crystal & space group & system & theory & remark & result & measured \\
\hline
BaIrO$_{6}$Si & P312, trigonal & - & HSE06 & - & largest single-site spin moment (m$_{max}$) 1.582 μ_B & - \\
GaS (gallium(II) sulfide) & R-3m, rhombohedral & at 1 GPa & HSE06+D3 & - & average volume per atom 21.2 A^3/atom & GaS (P63/mmc) at ambient pressure: volume 21.57 Å³/atom (diffraction) \\
Br$_{6}$CdCrK & P312, trigonal & -0.5% biaxial strain in the (0001) plane & DD-PBE0 & - & largest single-site spin moment (m$_{max}$) 3.049 μ_B & - \\
CuGaP$_{2}$Se$_{6}$ & P-31c, trigonal & - & evGW@r²SCAN & - & computed band gap 1.19 eV & - \\
Rh (rhodium metal) & R-3m, rhombohedral & at 1.5 GPa & MACE-MPA-0 (machine-learned potential) & - & average volume per atom 14.0 A^3/atom & Rh (Fm-3m) at ambient pressure: volume 13.75 Å³/atom (diffraction) \\
HP2-silicon disulfide & P2$_{1}$/c, monoclinic & - & PBEsol & - & average volume per atom 22.0 A^3/atom & SiS2 (I-42d): volume 21.34 Å³/atom (diffraction) \\
P$_{4}$Sc$_{5}$Se & Immm, orthorhombic & on the lattice of Sc5As4Se & LDA & - & N(E) within ~0.2 eV of E$_{F}$ 0.210 states/eV per atom & - \\
Ag2CdGeSeTe3 & Aem2 & Cm order with 42% unlike pairs & PBEsol & - & relative energy taking the Cm atomic ordering with 50% unlike-species pairs as zero 0.864 meV/atom & - \\
IrO$_{3}$Ti & R3c, rhombohedral & - & LAK & - & total magnetic moment per atom 0.20 μB/atom & - \\
Pb3Ge2Sn & I-4m2 & -2.25% biaxial strain in the (001) plane & PET-MAD-S 1.6 (machine-learned potential) & - & energy difference ΔE with respect to the unstrained lattice 5.987 meV/atom; avg. in-plane stress (+ = tension) -1.228 GPa & - \\
Bi$_{2}$O$_{9}$Si$_{3}$ & P6$_{3}$/m, hexagonal & -0.75% biaxial strain in the (10-10) plane & B3PW91 & - & computed lowest direct band-gap energy E$_{dir}$ 5.348 eV & - \\
Sc5Ag4Cd & P4/mmm & - & PBEsol & without LO-TO splitting & ω$_{max}$(Γ) 225 cm⁻¹ & - \\
triclinic tetrathiafulvalene (C$_{6}$H$_{4}$S$_{4}$) & - & at 4.5 GPa & PBEsol+D3 & - & computed lowest direct band-gap energy E$_{dir}$ 1.342 eV & - \\
CaCoCu4O6 & Pmm2 & - & r2SCAN & doubtful & total magnetic moment per atom 0.08 μB/atom & - \\
MgSe$_{2}$Sn & P-6m2, hexagonal & - & PET-MAD-S 1.6 (machine-learned potential) & - & average volume per atom 29.3 A^3/atom & - \\
CaV2In4 & I4/mmm & on the lattice of CaTi2In4 & PBEsol+DMFT & - & maximum long-time d-shell magnetic moment in the paramagnetic phase 2.340 μ_B; maximum instantaneous local moment of a d shell 2.877 μ_B & - \\
CoNiSi$_{4}$Ta$_{2}$ & Pm, monoclinic & - & HSE06 & - & average volume per atom 12.9 A^3/atom & - \\
Ni3In & P63/mmc & - & r²SCAN+rVV10 & - & N(E) within ~0.2 eV of E$_{F}$ 0.840 states/eV per atom; spin polarisation near the Fermi level -61.52 %; largest single-site spin moment (m$_{max}$) 0.325 μ_B & - \\
C16 Al$_{2}$Cu & - & -1.5% uniaxial strain along [100] & HSE06 & doubtful: the k-mesh, or the interpolation on it, may be too coarse & N(E) within ~0.2 eV of E$_{F}$ 0.288 states/eV per atom & - \\
Au$_{4}$Hf$_{2}$Pd$_{3}$ & C2/m, monoclinic & - & PBEsol & - & bulk modulus B$_{0}$ 189 GPa & - \\
Hg$_{2}$RbSb$_{2}$Tl & P-3m1, trigonal & on the lattice of CsTlHg2Sb2 & r2SCAN & - & elastic tensor component C$_{44}$ 9.21 GPa; ν$_{H}$ 0.280; longitudinal wave velocity of the polycrystalline aggregate 2.305 km s⁻¹; transverse sound velocity v$_{t}$ of the polycrystalline aggregate 1.275 km s⁻¹; Θ$_{D}$ (elastic) 127.6 K & - \\
Ru$_{3}$Sn$_{4}$ & R-3m, rhombohedral & - & SevenNet-l3i5 (machine-learned potential) & - & wavenumber of the lowest-lying optical phonon at the Brillouin zone centre (negative if imaginary) 49.96 cm⁻¹ & - \\
NbHfBa2O6 & Fm-3m & (111)-plane biaxial strain: +2% & r2SCAN & - & average volume per atom 14.4 A^3/atom & - \\
Ca4Sb2S & I4/mmm & - & HSE06 & - & average volume per atom 31.0 A^3/atom & - \\
Ca$_{2}$CuO$_{8}$Si$_{2}$Sr & P-3m1, trigonal & - & PBEsol & - & total magnetic moment per atom 0.07 μB/atom & - \\
C$_{10}$H$_{6}$S$_{2}$ & P-1, triclinic & at 4 GPa & r²SCAN+D3(BJ) & - & lattice constant a 5.468 angstrom; unit cell dimension b 6.891 angstrom; c-axis lattice parameter 9.155 angstrom; D$_{calc}$ 1.880 g/cm³; mean NN distance 1.217 angstrom; minimum first-shell distance around H 1.073 angstrom & - \\
BGaN$_{2}$ & P3m1, trigonal & - & G0W0+BSE & - & real part of the complex refractive index at 589 nm with excitonic effects 2.371 & - \\
Hg$_{4}$SeSnTe$_{4}$ & Imm2, orthorhombic & - & HISS+SOC & - & average volume per atom 35.1 A^3/atom & - \\
HgPbSe$_{6}$Sn$_{4}$ & C2/m, monoclinic & - & TPSS & - & E$_{f}$ -0.43 eV/atom & - \\
ReMo2S4Se2 & Cm & under an applied pressure of 4 GPa & rev-vdW-DF2 & - & N(E) within ~0.2 eV of E$_{F}$ 0.510 states/eV per atom & - \\
WC-type SeZr & P-6m2, hexagonal & - & HSE06 & - & N(E) within ~0.2 eV of E$_{F}$ 0.067 states/eV per atom & - \\
CrFCl2 & Immm & +1% biaxial strain in the (001) plane & rev-vdW-DF2 & - & hole effective mass (harmonic mean over directions) 3.324 m_0; largest single-site spin moment (m$_{max}$) 2.831 μ_B; energy difference ΔE with respect to the unstrained lattice 1.678 meV/atom; avg. in-plane stress (+ = tension) 1.624 GPa & - \\